Computed values

1. wolframite-type magnesium molybdate, Ag_Mo defect, doped with 12.5% silver: DFT-HSE06 theoretical widest gap near the Fermi level 1.060 eV, theoretical gap between filled and empty levels 0.959 eV, net spin moment of the cell 1 μB, largest spin moment on one atom 0.516 μB; vs experiment: undoped MgMoO4 (C2/m): band gap = 4.97 eV (single crystal, optical absorption edge)
2. (0 1 0)-oriented CrLiGe2O6 surface (C2/c, no. 15), 8.5 Å thick film: HSE12 (remark: doubtful: it includes the strain energy of another functional's geometry) surface energy 1.80 J/m²
3. (1 1 0)-oriented Hf3SiN surface (Cmcm, no. 63), 6.4 Å thick film: optB88-vdW (remark: doubtful: it includes the strain energy of another functional's geometry) surface energy 2.46 J/m²
4. (11-20)-oriented Sn2CdMgK4 surface (P-6m2, no. 187), 10.4 Å thick film: DFT-PBEsol ionization energy 2.85 eV
5. (1 0 0)-oriented α-tellurium(IV) oxide surface, 12.1 Å thick film: DFT-PBEsol ionization energy 5.71 eV
6. Rh2Ni (Pmmn), (001) surface, 15.5 Å film: r2SCAN+rVV10 work function 4.74 eV
7. Cu2B2S2TeSe (C2, no. 5): DFT-HSE06 shear modulus (Hill average) 49.88 GPa, Young's modulus (Hill average) 126.8 GPa, energy of mixing from CuBSSe and CuBSTe in the I212121 structure 8.994 meV/atom, Poisson's ratio (Hill average) 0.271, longitudinal speed of sound in a polycrystal 5.500 km/s, transverse speed of sound in a polycrystal 3.083 km/s
8. BiInSe3 (Pnma), (100) surface, 14.7 Å film: DFT-HSE06 theoretical band gap 1.63 eV; vs experiment: BiInSe3 (alloy, R-3m): band gap = 0.85 eV (film, optical)
9. TiYF6 (Fm-3m, no. 225): SevenNet-0 (machine-learned potential) formation energy -3.65 eV per atom
10. W2O3I4 (P-1, no. 2), Se_I defect (site 3 of 3), 1 out of 16: r2SCAN+rVV10 (remark: doubtful: the moment doesn't fit the electron count, so bands are partly filled on this k-mesh) net spin moment of the cell 0.889 μB, largest spin moment on one atom 0.181 μB
11. (1 0 0)-oriented Sn2Rh2Sr surface (P4/nmm, no. 129), 9.0 Å thick film: DFT-HSE06 (remark: doubtful: it includes the strain energy of another functional's geometry) surface energy 1.02 J/m²
12. (0 1 0)-oriented CaRbBrI2 surface (P2_1/m, no. 11), 6.9 Å thick film: HISS theoretical smallest direct gap 4.760 eV